DFT results

orthorhombic VNbO4 (vanadium niobium oxide) (Cmmm), (001) in-plane biaxial strain of +2%
functional: DFT-PBEsol
density of states within about 0.2 eV of the Fermi level: 0.525 states/eV per atom
spin polarisation near the Fermi level: 79.60 %
largest spin moment on one atom: 1.439 μB
energy relative to the unstrained cell: 9.403 meV/atom
mean in-plane stress, positive in tension: 7.309 GPa

antifluorite Mg2Sn (Fm-3m)
functional: MS2
volume: 25.8 Å³ per atom
experimental value: volume 25.73 Å³/atom (diffraction)

α-GaLiO2 (R-3m), +2.4% axial strain along [11-20] at fixed cross-section
functional: DFT-PBEsol
calculated band gap: 3.69 eV
experimental value: unstrained GaLiO2 (orthorhombic, Pna21): band gap 5.6 eV

rhombohedral Sc2InGaO6 (scandium indium gallium oxide) (R3), (0001) in-plane biaxial strain of +1%
functional: PW91
volume: 11.9 Å³ per atom

orthorhombic intermetallic MnCoPdNi (Pmmm)
functional: DFT-PBE
lattice constant a: 3.677 Å
lattice constant b: 3.706 Å
lattice constant c: 3.727 Å
density: 9.120 g/cm³
mean distance to the nearest neighbour: 2.610 Å

rhombohedral ZrHfN2 (zirconium hafnium nitride) (R-3m)
functional: WC
density of states within about 0.2 eV of the Fermi level: 0.317 states/eV per atom
mean Fermi velocity: 8.680 10⁵ m/s

rhombohedral Mg4SSeTe2 (R3m)
functional: DFT-PBE
electron effective mass: 0.21 electron masses

monoclinic Hf3Nb3C5 (hafnium niobium carbide) (Cm), biaxially strained by -3% in the (100) plane, cell otherwise fixed
functional: DFT-PBE
density of states within about 0.4 eV of the Fermi level: 0.280 states/eV per atom
energy relative to the unstrained cell: 41.68 meV/atom
mean in-plane stress, positive in tension: -18.42 GPa